Calculated properties

| Crystal | Space group | System | measured | Functional | Remark | Result |
|---|---|---|---|---|---|---|
| In2GaAs3 | I-4m2 | (100) surface, 8.3 Å film | - | PBEsol+D3 | doubtful: it includes the strain energy of another functional's geometry | surface energy 0.7 J/m2 |
| Zn4Si3GeN8 | P1, #1 | neutral Zn vacancy (VZn) (site 1 of 4), supercell size: 32 atoms, reference: pure elements | - | MACE-MPA-0+D3(BJ) (machine-learned potential) | - | formation energy 3.8 eV |
| TiHfCN | P4/mmm | - | - | RPBE | - | density of states within about 0.2 eV of the Fermi level 0.312 states/eV per atom; mean Fermi velocity 6.412 10⁵ m/s |
| TiMoN2 | C2/m, #12 | - | - | PBEsol | - | density of states within about 0.4 eV of the Fermi level 0.361 states/eV per atom |
| TiTa | Cmmm | (010) surface, 11.5 Å film | - | PBEsol | - | density of states within about 0.2 eV of the Fermi level 1.800 states/eV per atom |
| niobium digermanide (NbGe2) | P6222, #180 | - | density 8.2 g/cm³ (CrSi2 type, x-ray density), a = 4.967, c = 6.784 Å (CrSi2 type) | PBE | - | density 8.040 g/cm³; mean distance to the nearest neighbour 2.686 Å; lattice constant a 5.000 Å; lattice constant c 6.817 Å; mean distance from Nb to its 10 nearest neighbours 2.811 Å |
| antimony tritelluride (Sb2Te3) | Pnma, #62 | sheet, 2-layer-thick film | - | PBE+D3(BJ) | - | electron affinity 4.1 eV |
| Ir4ZnAlB4 | C2/m, #12 | - | - | PBEsol | - | density of states within about 0.2 eV of the Fermi level 0.210 states/eV per atom; shear modulus (Hill average) 119.8 GPa; Young's modulus (Hill average) 311.1 GPa |
| WMoP3As | Cm, #8 | neutral P vacancy (VP) (next to 1 P), supercell size: 36 atoms, reference: pure elements | - | PBEsol | - | formation energy 3.4 eV |
| CuTaS3 | Pnma | - | a = 9.49, b = 3.53, c = 11.82 Å (diffraction, on the paper's own axes) | r2SCAN | - | lattice constant a 9.552 Å; lattice constant b 3.514 Å; lattice constant c 11.89 Å |
| alpha-quartz GeO2 | P3221 | neutral O interstitial, 27-atom cell | - | PBEsol | - | largest shift of a host atom 0.935 Å |
| YScInN3 | P3m1, #156 | - | - | PET-OMAD-S+D3(BJ) (machine-learned potential) | - | formation energy -1.4 eV/atom |
| AuAg3 | R-3m | - | - | BLYP | - | calculated band gap 0.0 eV |
| Heusler FeCo2Ge | - | (110)-oriented surface, 8.0 Å thick | - | PBE | doubtful: it includes the strain energy of another functional's geometry | surface energy 1.7 J/m2 |
| Na3Ag2Cl5 | Immm, #71 | neutral Na vacancy (VNa) (site 1 of 2), supercell size: 30 atoms, reference: pure elements | - | r2SCAN | - | formation energy 3.9 eV |
| Cu2InAl3 | Fmm2, #42 | (110)-oriented surface, 4.3 Å thick | - | PBE | doubtful | density of states within about 0.2 eV of the Fermi level 0.594 states/eV per atom |